crystal, symmetry, case, theory, calculated VBM–CBM gap [eV], measured
ScAlN2, P4/mmm, "(110) surface, 10.7 Å film", HSEsol, 2.43, -
ZrSiO4 (zirconium silicate), "Pmc2_1, no. 26", -, MS2, 4.75, ZrSiO4 (phase not stated): band gap = 6.5 eV
Cd2HgS2Se, Cm, "(010) surface, 4.1 Å film", r2SCAN meta-GGA, 2.04, -
antifluorite potassium sulphide, -, "(1 1 1) surface, film thickness 4.2 Å", HSE06@PBE, 2.70, -
Sn3GeSe4, "R3m, no. 160", -, DFT (PBE), 0.00, -
InGaN2, "R-3m, no. 166", -, r2SCAN meta-GGA, 1.08, "In0.5Ga0.5N (alloy, wurtzite, P63mc): band gap = 1.75 eV (film, 295 K, optical absorption)"
AlAs (aluminum arsenide), -, "(1 1 0) surface, film thickness 14.1 Å", HSEsol, 1.49, "bulk AlAs (cubic, F-43m): band gap = 2.16 eV (indirect)"
SnGe4CSi14, "P1, no. 1", -, r²SCAN+SOC, 0.51, -
hcp Ru, P63/mmc, -, LDA+SOC, 0.00, "band gap = 0 eV (hexagonal, a metal, no gap)"
NiZnAl4, "I422, no. 97", "(1 0 0) surface, film thickness 6.0 Å", DFT-LDA, 0.00, -
Hf2Zr2Te4Se3S, -, two-dimensional structure, DFT (PBE), 0.00, -
2H-WSSe, -, "two-dimensional structure, 1-layer", r2SCAN meta-GGA, 1.85, "WSSe (P3m1): optical gap = 1.89 eV (film, 1 layer, 4 K, reflectance contrast and photoluminescence)"